Simulation summary

- Ca1 O1 S1 Sr1 [I4$_{1}$md]: MACE-MPA-0 (machine-learned potential) cell volume per atom 20.8 A^3/atom
- Sr2ZnPAs [Cmc21], (100) surface, 8.4 Å film: DFT-r2SCAN surface energy 0.91 J/m2
- Al2 Cu1 Ir1 [Cmme], neutral Al antisite on the Cu site, 32-atom cell, from the pure elements: optB86b-vdW (remark: doubtful: it includes the strain energy of another functional's geometry) E$_{f}$ 1.42 eV
- stannite Cu$_{2}$ZnSiTe$_{4}$, Hg-on-Zn substitution, 1 in 4: DFT-PBEsol calculated E$_{gap}$ (HOMO-LUMO) 0.084 eV
- Co2 N1, thin film exposing the (100) face, about 8 Å thick, with Zn for the outermost Co: DFT-PBEsol DOS near E$_{F}$ (about ±0.2 eV) 0.763 states/eV per atom, spin polarization near the Fermi level 0.39 %, maximum spin magnetic moment on a single atom 0.150 Bohr magnetons
- Al3 As2 B1 P2 [Pmm2], neutral B monovacancy, 72-atom cell: DFT (LDA) (remark: doubtful) net μ$_{spin}$ per cell 0.000 Bohr magnetons, maximum spin magnetic moment on a single atom 0.000 Bohr magnetons
- Au2 Ba5 Rh1 [Pbam], (100) surface, 9.0 Å film: DFT-r2SCAN DOS near E$_{F}$ (about ±0.2 eV) 0.793 states/eV per atom
- Ca2SiTeSe3 [Amm2]: PET-OMat-S (machine-learned potential) Hill-averaged shear modulus G$_{H}$ 20.37 GPa, modulus of elasticity (Hill average) 51.27 GPa, largest normal-mode wavenumber at the simulation cell's Brillouin-zone center 319.5 1/cm, Poisson's ratio (Voigt–Reuss–Hill average) 0.259, longitudinal wave speed c$_{L}$ in a polycrystal 4.011 km s⁻¹, transverse elastic wave velocity in the polycrystal 2.289 km s⁻¹
- Pb4 S1 Se1 Te2 [R$\bar{3}$m], P-on-Se substitution, 1 in 4: DFT-HSE06 calculated maximum gap around the Fermi energy 0.597 eV, calculated E$_{gap}$ (HOMO-LUMO) 0.000 eV
- Ga1 Mg4 Pt2 Si1 [P$\bar{6}$m2], (11$\bar{2}$0) surface, 8.6 Å film: MACE-MPA-0 (machine-learned potential) surface energy 0.95 J/m2
- Ca1 Rb2 S3 Se1 Zn2 [Cm]: DFT-HSE06 average distance from Se to the nearest atom 2.520 Å, average distance from S to the nearest atom 2.333 Å
- Hf1 O6 Ti2 [P1], neutral interstitial Li, 36-atom cell: PBEsol0 calculated maximum gap around the Fermi energy 2.499 eV, calculated E$_{gap}$ (HOMO-LUMO) 2.470 eV, net μ$_{spin}$ per cell 1 Bohr magnetons, maximum spin magnetic moment on a single atom 0.700 Bohr magnetons
- Fe5 Ni1 Pd2 Pt2 [P4mm], (110) surface, 3.7 Å film: DFT-HSE06 DOS near E$_{F}$ (about ±0.2 eV) 0.311 states/eV per atom, spin polarization near the Fermi level -34.40 %, maximum spin magnetic moment on a single atom 3.563 Bohr magnetons
- Y5GaAl4 [P4/mmm]: MACE-MPA-0 (machine-learned potential) single-crystal elastic constant C44 53.50 GPa, Poisson's ratio (Voigt–Reuss–Hill average) 0.264, longitudinal wave speed c$_{L}$ in a polycrystal 5.069 km s⁻¹, transverse elastic wave velocity in the polycrystal 2.871 km s⁻¹, Debye temperature from elastic constants 330.8 K
- NiHfAs2 [P4/nmm], (100) surface, 9.5 Å film: r²SCAN+rVV10 DOS near E$_{F}$ (about ±0.2 eV) 0.651 states/eV per atom
- C3 Ta2 Ti1 [P$\bar{3}$m1], N-on-C substitution (site 4 of 4), 1 in 24: SevenNet-0 (machine-learned potential) substitutional energy -0.87 eV
- Ag1 Cu1 La1 Y1 [F$\bar{4}$3m], (110) surface, 12.7 Å film: WC (remark: doubtful: it includes the strain energy of another functional's geometry) surface energy 0.97 J/m2
- CaGe2O5 [P-1], C substituting for O (site 4 of 5), 10% C: DFT-PBEsol (remark: doubtful: two programs disagree under PBEsol) maximum spin magnetic moment on a single atom 1.004 Bohr magnetons
- Cd2HgTe3 [Imm2]: HSE12 calculated energy gap 1.21 eV
- Ni1 O4 W1 [P2$_{1}$/c], (010) surface, 4.7 Å film: BEEF-vdW maximum spin magnetic moment on a single atom 1.569 Bohr magnetons
- Mg3Cd2HgS6 [P3m1], Ga substituting for Hg, 1 in 4: M06-SX (remark: doubtful) net μ$_{spin}$ per cell 0.500 Bohr magnetons, maximum spin magnetic moment on a single atom 0.041 Bohr magnetons
- YSc2In2N5 [R3m]: TPSS (remark: doubtful: it includes the strain energy of another functional's geometry) formation energy -1.06 eV per atom
- Al4 Cd1 Ga4 Li3 Ti4 [Fmm2]: HISS calculated energy gap 0.00 eV
- chalcopyrite MgSiAs$_{2}$, Sc-on-Mg substitution, 1 in 16: DFT-HSE06 (remark: doubtful: the k-mesh, or the interpolation on it, may be too coarse) calculated maximum gap around the Fermi energy 1.572 eV, maximum spin magnetic moment on a single atom 0.046 Bohr magnetons; vs measured: undoped MgSiAs2 (I-42d): band gap 1.83 eV
- Ag4 Au1 Zn4 [I4/mmm]: DFT-PBEsol cell volume per atom 15.4 A^3/atom
- blue gold (AuIn$_{2}$), Ti-on-Au substitution, 1 in 8: MS-PBEl DOS near E$_{F}$ (about ±0.4 eV) 0.430 states/eV per atom
- C1 W2, thin film exposing the (11$\bar{2}$0) face, about 10 Å thick, with Nb for the outermost W: DFT-PBEsol DOS near E$_{F}$ (about ±0.2 eV) 0.586 states/eV per atom
- Cu1 Sr2 [I4/mcm], (101) surface, 12.9 Å film: DFT-PBEsol surface energy 0.41 J/m2
- Hf2 S10 Ti2 Zr1 [C2/m]: SevenNet-0+D3(BJ) (machine-learned potential) cell volume per atom 20.1 A^3/atom
- Be1 Li2 Si1 Te4 [I$\bar{4}$], B-on-Be substitution, 1 in 4: BEEF-vdW substitutional energy 2.78 eV
- Ca1 Mg1 Si1 [P4/nmm]: DFT-PBEsol DOS near E$_{F}$ (about ±0.4 eV) 0.182 states/eV per atom
- As2 Ca1 [P2$_{1}$/m], (010) surface, 5.7 Å film: SCAN IP 3.84 eV